Calculations on MnZn3 [No. 194] with DFT-r2SCAN yield an on-site magnetic moment m_Mn of 3.71 Bohr magnetons and an on-site magnetic moment m_Zn of -0.05 Bohr magnetons. Experiment gives MnZn3 (α) an ordered moment of 2.5 μB (for Mn, neutron diffraction).
With r2SCAN shifted to the HSE06 gap, we obtain for BaPo(BO3)2 [No. 148] a RI at 589 nm (polarization ⊥ c) of 1.98 and a real part of the refractive index for E ∥ c at 589 nm of 1.88.
With r2SCAN shifted to the HSE06 gap, we obtain for Cs4TlPu3O12 [No. 12] a long-wavelength refractive index of 2.22, a high-frequency dielectric constant of 4.91, a refractive index at 589 nm of 2.40, a Δn (long-wavelength limit) of 0.058, a Δn at 589 nm of 0.122 and a threshold energy for direct absorption of 1 per micrometer of 2.52 eV.
Calculations on Ba8Pd3Pt [No. 166] with r2SCAN+rVV10 (remark: metallic, and in good metals electrons carry most of the heat) yield a bulk-to-shear modulus ratio of 2.20, a longitudinal sound velocity of 2.14 km s⁻¹, a transverse sound velocity of 1.14 km s⁻¹, a Debye velocity of 1.27 km s⁻¹, a Debye temp. of 107 K and a glass limit of κ_lat of 0.20 W m⁻¹ K⁻¹.
Calculations on Sc2Hf3Fe2 [No. 12] with DFT-r2SCAN yield a magnitude of ms(Fe) with SOC of 1.33 Bohr magnetons.
With r2SCAN+rVV10, we obtain for BaSrMgSb2 [Cmc21] an elastic stiffness constant C11 of 78.4 GPa, an elastic stiffness constant C12 of 28.4 GPa, an elastic stiffness constant C13 of 23.0 GPa, an elastic stiffness constant C22 of 61.8 GPa, an elastic stiffness constant C23 of 21.8 GPa and an elastic stiffness constant C33 of 35.8 GPa.
Calculations on Na2Ni(SO4)2·4H2O [No. 14] with r2SCAN+U yield an on-site magnetic moment m_Ni of 1.74 Bohr magnetons.
Calculations on BaAgGe [No. 44] with DFT-r2SCAN yield an elastic stiffness constant C11 of 95.2 GPa, an elastic stiffness constant C12 of 26.6 GPa, an elastic stiffness constant C13 of 35.8 GPa, an elastic stiffness constant C22 of 69.1 GPa, an elastic stiffness constant C23 of 31.2 GPa and an elastic stiffness constant C33 of 56.5 GPa.
Calculations on YPt4Ag [No. 216] with DFT-r2SCAN yield an elastic stiffness constant C11 of 267 GPa, an elastic stiffness constant C12 of 144 GPa and an elastic stiffness constant C44 of 91.7 GPa.
Calculations on Cs3Tl2InCl6 [No. 12] with r2SCAN + spin-orbit coupling yield a r2SCAN gap with SOC of 3.05 eV.
With DFT-r2SCAN, we obtain for Mg2Au3Zn4 [C2/m] a number of electrons in occupied 5d states per Au atom of 9.8, an occupied Au 5d band center relative to the Fermi level of -5.41 eV, a number of electrons in occupied 3d states per Zn atom of 10 and an occupied Zn 3d band center relative to the Fermi level of -7.99 eV.
Calculations on Y3GeS2 [No. 164] with DFT-r2SCAN yield a L* (CIELAB colour) of 65, a colour parameter a* of 2, a yellowness (b*) of 6 and a C* (CIELAB color) of 6.
Calculations on LiScW2O8 [No. 15] with DFT-r2SCAN yield an energy offset between the first and second valence bands of 0.00 eV.
Calculations on Cu2MgSn3S8 [R-3m] with r2SCAN shifted to the HSE06 gap yield a long-wavelength refractive index of 2.84, a high-frequency dielectric constant of 8.09, a refractive index at 589 nm of 3.33, a Δn (long-wavelength limit) of 0.015, a Δn at 589 nm of 0.038 and a threshold energy for direct absorption of 1 per micrometer of 1.53 eV.
Calculations on Mg6CuGa [No. 139] with DFT-r2SCAN yield a ρλ product along the least favorable axis of 10.9 ×10⁻¹⁶ Ω m².
Calculations on Cu7Zn [Fm-3m] with DFT-r2SCAN yield a principal component of the electric field gradient at the zinc site of 0.00 ×10²¹ V/m².
With DFT-r2SCAN, we obtain for La6RhAu2 [No. 14] a number of electrons in occupied 5d states per La atom of 2.2, an occupied La 5d band center relative to the Fermi level of -1.52 eV, a number of electrons in occupied 4f states per La atom of 0.1, an occupied La 4f band center relative to the Fermi level of -1.75 eV, a number of electrons in occupied 4d states per Rh atom of 8.3 and an occupied Rh 4d band center relative to the Fermi level of -3.11 eV.
Calculations on CaLa2Cu2Al7 [No. 166] with DFT-r2SCAN yield a La quadrupolar coupling constant CQ (absolute value) of 15.7 MHz, a frequency of the uppermost La NQR line of 3.35 MHz, a principal component of the electric field gradient at the copper site of -1.16 ×10²¹ V/m², a ηQ(Cu) of 0.00, a Cu quadrupolar coupling constant CQ (absolute value) of 6.16 MHz and a frequency of the uppermost Cu NQR line of 3.08 MHz.
Calculations on Cs6PbCl8 [No. 148] with r2SCAN+rVV10 yield a number of electrons in occupied 5p states per Cs atom of 6.0, a VBM-referenced center of mass of the occupied Cs 5p partial DOS of -6.55 eV, a number of electrons in occupied 6s states per Pb atom of 1.9, a VBM-referenced center of mass of the occupied Pb 6s partial DOS of -5.65 eV, a number of electrons in occupied 6p states per Pb atom of 1.3 and a number of electrons in occupied 3p states per Cl atom of 5.7.
Calculations on Ni2GaAl3 [No. 115] with DFT-r2SCAN yield a dip position in the reflection spectrum of 470 nm and a reflectivity at the bottom of the spectral dip of 36 %.
With r2SCAN+rVV10, we obtain for LiSc3I8 [R-3m] a calculated band gap of 0.00 eV.
With DFT-r2SCAN, we obtain for CuRu2(P2O7)2 [No. 2] an elastic stiffness constant C45 of -22.5 GPa, an elastic stiffness constant C46 of -6.3 GPa and an elastic stiffness constant C56 of 14.6 GPa.
Calculations on UZr2F11 [No. 72] with r2SCAN+U yield a maximum local spin magnetic moment μ_spin within a sphere of 2.54 Bohr magnetons.
Calculations on C5H4INO [No. 33] with r2SCAN+rVV10 yield an average volume per atom of 12.8 Å3/atom. As measured, it has a volume of 13.10 Å³/atom (100 K, diffraction).